DFT results

According to PBEsol, RuCo4NiGa2 (space group R-3m) has a cell volume per atom of 11.6 Å³/atom. At the r2SCAN level, MgCoPt2B (space group P4/mmm) shows a cell volume per atom of 13.2 Å³/atom. In experiments on unstrained AgAlSe2 (I-42d), the volume is 23.83 Å³/atom (diffraction). According to PET-MAD-S 1.6 (machine-learned potential), silver aluminium selenide (space group P-4m2) ((001) biaxial strain, ε = -3%) has a cell volume per atom of 23.8 Å³/atom. According to PET-OMat-S (machine-learned potential), NbRu5Al4 (space group P4/mmm) has a cell volume per atom of 14.1 Å³/atom. At the r2SCAN level, La5SeP4 (space group R-3m) shows a cell volume per atom of 28.1 Å³/atom. When La3CuGeS7 (P63) is measured, the volume is 22.41 Å³/atom (296 K, diffraction). At the PET-OMat-S (machine-learned potential) level, La3CuGeS7 (space group P6_3) shows a cell volume per atom of 23.0 Å³/atom. At the PBEsol level, dititanium carbide (space group P-3m1) shows a cell volume per atom of 12.9 Å³/atom. Experimentally, unstrained BaCu2O2 (I41/amd) has a volume of 16.48 Å³/atom (diffraction). At the rigid-ion Morse (force field) level, BaCu2O2 (space group I4_1/amd) ((001) biaxial strain, ε = +1%) (remark: doubtful: it relaxed to a cell whose proportions differ from the given one's by over 8%) shows a cell volume per atom of 16.3 Å³/atom. At the PET-MAD-S 1.6 (machine-learned potential) level, Ca2GeF8 (space group C2/m) shows a cell volume per atom of 12.9 Å³/atom. According to r2SCAN, Nb3Si2 (space group P4/mbm) ((110) biaxial strain, ε = -1%) has a cell volume per atom of 15.6 Å³/atom. Measurements on Sb2Te3 (R-3m) find a volume of 31.97 Å³/atom (302 K, diffraction). At the PET-MAD-S 1.6+D3(BJ) (machine-learned potential) level, tellurantimony (antimony(III) telluride) shows a cell volume per atom of 32.9 Å³/atom. At the r2SCAN level, CdSnO2 (space group I-42d) shows a cell volume per atom of 17.8 Å³/atom. In the lab, unstrained C10H6Se2 (P-1) shows a volume of 12.25 Å³/atom (298 K, diffraction). At the PET-OMat-S+D3(BJ) (machine-learned potential) level, C10H6Se2 (space group P-1) ((001) biaxial strain, ε = +1%) shows a cell volume per atom of 12.0 Å³/atom. Experimentally, unstrained Se (P21/c) has a volume of 30.28 Å³/atom (diffraction). At the r2SCAN+D3(BJ) level, Se (space group C2/c) (-0.5% biaxial strain in the (001) plane) shows a cell volume per atom of 29.2 Å³/atom. According to r2SCAN, Mo2Si3 (space group P-4c2) has a cell volume per atom of 15.4 Å³/atom. At the PBEsol level, SnGeSi4C4 (space group Cm) (at 6 gigapascals) shows a cell volume per atom of 12.6 Å³/atom. Experimentally, unstrained TaC (Fm-3m) has a volume of 11.04 Å³/atom (diffraction). At the r2SCAN level, rock-salt tantalum carbide (space group Fm-3m) ((001) biaxial strain, ε = -1.6%) shows a cell volume per atom of 10.8 Å³/atom. At the EAM (force field) level, PtNi2Cu3 (space group Amm2) shows a cell volume per atom of 11.6 Å³/atom. According to r2SCAN, Ni3P2 (space group P-4m2) (+3% uniaxial strain along [100]) has a cell volume per atom of 12.1 Å³/atom. At the PBEsol level, Ir4Pt6Ni2CuAu3 (space group P1) shows a cell volume per atom of 14.4 Å³/atom. At the MACE-MPA-0 (machine-learned potential) level, Fe3Co (space group Immm) ((010) biaxial strain, ε = +3%) shows a cell volume per atom of 12.2 Å³/atom. At the r2SCAN level, Sr2LaWO6 (space group C2/m) ((001) biaxial strain, ε = -0.5%) shows a cell volume per atom of 15.0 Å³/atom. When unstrained Cu3SbSe4 (I-42m) is measured, the volume is 22.59 Å³/atom (diffraction). According to PBEsol, Cu3SbSe4 (space group I-42m) ((110) biaxial strain, ε = -1.5%) has a cell volume per atom of 21.9 Å³/atom. At the r2SCAN+SOC level, yttrium platinum borocarbide (space group I4/mmm) (+2% axial strain in the [001] direction) shows a cell volume per atom of 12.9 Å³/atom.